Within counterpoise-corrected MP2/CBS with CCSD(T) correction for pairs, the system with formula (HF)3(HBr)(CH3SH) is found to have a relative non-additivity ΔE_nonadd/ΔE_int of 35.2 % and a binding energy Eb of the least strongly bound monomer of 24.5 kJ mol⁻¹.

Na3MoO3N (space group Pmn2_1, orthorhombic) was studied in r2SCAN, where its EST (hole) equals 0.76 eV and its depth of the in-gap state of the self-trapped hole equals 1.70 eV.

CaPd6Bi (space group Fm-3m, cubic) was studied in r2SCAN, where its volume equals 17.0 Å^3/atom.

D in Pd with 1000 ppm vacancies at 180 °C and +0.8 GPa was studied in PBE (remark: positive pressure is hydrostatic tension), where its migration barrier equals 0.213 eV and its binding energy to the trap equals 0.154 eV.

Within r2SCAN, Si: the Si(001) surface with 1 Al and 2 O added, structure 913dd7 is found to have a relative energy (starting structure = 0) of 0.10 eV.

Within PBE, NbRh4 (space group R-3m, rhombohedral) is found to have a density ρ of 11.31 g cm⁻³, a decomposition energy ΔEd (compound minus competing phases) of 354 meV/atom, an E_coh per atom of 6.05 eV atom⁻¹ and an electronic density of states at the Fermi level N(EF) of 1.43 per eV per atom.

threefold vacancy beside Ta and Y in polar HfO2 at Δμ(O) = −2 eV was studied in VASP (PBEsol, Makov-Payne), where its thermal trap depth of the first electron equals 2.07 eV, its relaxation energy of the first added electron equals 0.928 eV, its correlation energy U of the defect center equals 0.565 eV and its EB equals 0.0944 eV.

NaW4P5 (space group P6_3/mmc, hexagonal) was studied in PBE, where its formation energy from the elements equals -0.44 eV atom⁻¹.

Within r2SCAN, CsBaRh4Ge4(010) surface (space group Cmmm, orthorhombic) is found to have a surface energy γ of 0.55 J m⁻².

Na5LuMo4O16 (space group I4_1/a, tetragonal) was studied in r2SCAN, where its volume equals 13.9 Å^3/atom. Experimentally, it has a volume of 14.04 Å³/atom (diffraction).

ZnGaAlSe4 (space group I-4, tetragonal) was studied in r2SCAN+rVV10, where its formation energy from the elements equals -0.87 eV atom⁻¹.

Within r2SCAN, spinel ZnCo2O4(211) surface (non-spin-polarized) (remark: may be polar) is found to have a surface energy γ of 2.33 J m⁻².

LuPd (space group P4/nmm, tetragonal) was studied in r2SCAN, where its density ρ equals 10.84 g cm⁻³, its E_coh per atom equals 4.98 eV atom⁻¹ and its electronic density of states at the Fermi level N(EF) equals 0.622 per eV per atom.

RhCu2Be2 (space group P4/mmm) was studied in r2SCAN, where its density ρ equals 7.88 g cm⁻³, its decomposition energy ΔEd (compound minus competing phases) equals 39 meV/atom, its E_coh per atom equals 4.49 eV atom⁻¹ and its electronic density of states at the Fermi level N(EF) equals 0.26 per eV per atom.

Within r2SCAN, DyCoSi (space group Pnma, orthorhombic) (remark: 4f moments left out) is found to have a magnetization M of 0.00 μB/atom.

Within our DFT code (PBE), Cu/Ru(0001), 160 °C, 100 Pa (remark: counted from water less hydrogen) is found to have an energy of O(ads) of 0.66 eV.

LiLu2Os (space group Fm-3m, cubic) (non-spin-polarized) was studied in r2SCAN+rVV10, where its formation energy from the elements equals -0.28 eV atom⁻¹.

Tm5Pd2Cd (space group I4/mcm, tetragonal) was studied in r2SCAN, where its volume equals 24.4 Å^3/atom.

K3AlS3 (space group C2/m) was studied in r2SCAN, where its volume equals 28.5 Å^3/atom.

rock-salt TaC (space group Fm-3m) was studied in PBE, where its density ρ equals 14.30 g cm⁻³, its decomposition energy ΔEd (compound minus competing phases) equals -10 meV/atom, its E_coh per atom equals 8.59 eV atom⁻¹ and its electronic density of states at the Fermi level N(EF) equals 0.32 per eV per atom. Measurements on it find a density of 14.5 g/cm³ (cubic, 293 K) and a cohesive energy of 1635 kJ/mol (B1).

NaLiBa2V2O8 (space group P-3m1, trigonal) was studied in DD-r2SCANH with spin-orbit coupling, where its computed VBM–CBM gap equals 6.90 eV.

Within HSE06 defect energies in mass-action equilibrium, GaSe, doped with 10^16.1 cm⁻³ Cd, grown at 500 °C with anion share 1 (remark: an upper limit) is found to have a log₁₀ of the concentration of compensating charges in cm⁻³ of 12.

SrGeCl4 (space group P2/c) was studied in vdW-DF-cx, where its magnetization M equals 0.00 μB/atom.

Within r2SCAN+rVV10, LaPt (space group P-6m2) is found to have a formation energy from the elements of -0.97 eV atom⁻¹. Experiment gives LaPt (Cmcm) a formation enthalpy of -199 kJ/mol (298 K, high temperature calorimetry).

Pt2Ga(210) surface (space group Fm-3m, cubic) (alternative termination) was studied in PBE, where its surface energy γ equals 1.54 J m⁻².

Within r2SCAN, Tm2BC2 (space group I4/mmm, tetragonal) is found to have a volume of 13.6 Å^3/atom.

Within r2SCAN, Pt3B2 (space group R-3c) is found to have a density ρ of 16.41 g cm⁻³, an E_coh per atom of 6.13 eV atom⁻¹ and an electronic density of states at the Fermi level N(EF) of 0.129 per eV per atom.

RaSeS (space group Fmmm, orthorhombic) was studied in r2SCAN+rVV10, where its density ρ equals 5.93 g cm⁻³, its decomposition energy ΔEd (compound minus competing phases) equals 49 meV/atom and its E_coh per atom equals 4.02 eV atom⁻¹.

SrCuC(20-3) surface (space group C2/m, monoclinic) was studied in r2SCAN, where its surface energy γ equals 0.76 J m⁻².

CdZn25OS25 (space group R3) was studied in PBEsol, where its formation energy from the elements equals -0.83 eV atom⁻¹.

MoTe2: monolayer MoTe2 with 1 N, 1 O and 1 H added, and 1 Mo removed, structure 329bf3 was studied in our DFT code (PBEsol), where its relative energy (starting structure = 0) equals -2.52 eV.

Within r2SCAN, ReAl2 (space group I4/mmm) is found to have a largest atom-resolved magnetic moment of 0.49 μ_B, a magnetic polarization J of 0.23 T, an absolute spin polarisation at the Fermi level of 54 % and a FM stabilisation energy against the most favourable competing order of 29.9 meV per magnetic atom.